Mn2CoGe (P4/mmm), +3% biaxial strain in the (001) plane / rVV10 / cell volume per atom 12.6 Å3/atom
Al4Nb2Dy (I4/mmm) / r2SCAN meta-GGA / ΔHf -0.44 eV/atom
PbCuDy (P4222) / DFT (PBEsol) / ΔHf -0.04 eV/atom
ScBr2I (C2/m), +2.4% biaxial strain in the (001) plane, other dimensions held / DFT-LDA (remark: doubtful) / effective mass of electrons 1.76 m₀
Ir2FeCr (Pmmm) / PBEsol+DMFT / largest local d moment surviving at long times in the paramagnet 1.346 μ_B / largest instantaneous d-shell moment m_inst 2.198 μ_B / mass enhancement factor 2.120
NiCuPt10 (P2/m) / EAM (force field) / minimum optical phonon frequency ω_min at the Γ point (imaginary modes negative) -41.32 cm^-1
Os2PuSi2 (I4/mmm) / r2SCAN meta-GGA / DOS near EF (about ±0.2 eV) 0.783 states/eV per atom / spin polarization around the Fermi energy 20.92 % / max. atomic spin moment ms 5.055 μ_B
InLa5Se4 (I4/m), +2% uniaxial strain along [110], other dimensions held / r2SCAN meta-GGA / mean nearest-neighbor separation 3.092 Å / shortest La–neighbor distance in the first coordination shell 3.085 Å / longest La–X distance (X = first-shell neighbor) 3.206 Å
CrV3P4 (Pm), -2% biaxial strain in the (001) plane / r2SCAN meta-GGA / length of lattice vector a 5.327 Å / unit-cell parameter b 3.091 Å / cell parameter along the c axis 6.139 Å / calculated density 5.399 g/cm3 / mean nearest-neighbor separation 2.314 Å / shortest P–neighbor distance in the first coordination shell 2.293 Å
Co3Mn (R-3m) / DFT (PBEsol) / calculated bandgap energy 0.00 eV
SnTe (F-43m) / PET-MAD-S 1.6 (machine-learned potential) / ΔHf 0.03 eV/atom; vs measured: SnTe (Fm-3m): formation enthalpy -59.4 kJ/mol
MgBa2SO6 (Fm-3m) / DFT (PBEsol) / νH 0.265 / longitudinal wave velocity of the polycrystalline aggregate 6.301 km/s / transverse wave speed cT in a polycrystalline solid 3.563 km/s / elastic Debye temperature θD 519.2 K
CI3F3Ge (C2/m) / r2SCAN+D3(BJ) / cell volume per atom 30.3 Å3/atom
GaAgP2Se6 (P-31c), +1% biaxial strain in the (0001) plane / r2SCAN+D3(BJ) / cell volume per atom 23.8 Å3/atom; vs measured: unstrained GaAgP2Se6 (P-31c): volume 23.44 Å³/atom (diffraction)
SiS2 (P42/nmc), on the lattice of GeS2 / rVV10 (remark: doubtful: a control may not isolate what it is meant to, or may not be quite as described) / compression modulus 26 GPa
Mo4Ti3 (I4/mmm) / vdW-DF / DOS near EF (about ±0.2 eV) 1.394 states/eV per atom
CuIn3As2S2 (P-4m2) / DFT (PBEsol) / minimum optical phonon frequency ω_min at the Γ point (imaginary modes negative) 40.87 cm^-1
CdAg2SiS3Te (Cm) / LAK / calculated smallest valence-to-conduction band gap at the same k-point 1.277 eV
NbAlSr2O6 (Fm-3m), +3% biaxial strain in the (001) plane / DFT (PBEsol) (remark: doubtful) / mh* (harmonic average over directions) 1.190 m₀
C6H5N3OS (P21), at 6 GPa / N12 (remark: doubtful) / effective mass of electrons 6.63 m₀
Ag2GeTe3 (Cmc21), -4.5% biaxial strain in the (100) plane / CHGNet 0.3.0 (machine-learned potential) (remark: doubtful: it relaxed to a cell whose proportions differ from the given one's by over 8%) / cell volume per atom 30.5 Å3/atom
Ag5LaSe4 (C2/m), +1.6% biaxial strain in the (100) plane / MACE-MPA-0 (machine-learned potential) / cell volume per atom 25.4 Å3/atom
AuNi6Ag (P4/mmm) / DFT (PBEsol) / calculated density 11.38 g/cm3 / mean nearest-neighbor separation 2.565 Å / length of lattice vector a 3.635 Å / cell parameter along the c axis 7.252 Å / avg. NN distance at the Ag site (12 neighbors) 2.566 Å
Sr2NCl (R-3m), on the lattice of Ca2NCl / DFT-LDA / effective mass of electrons 0.43 m₀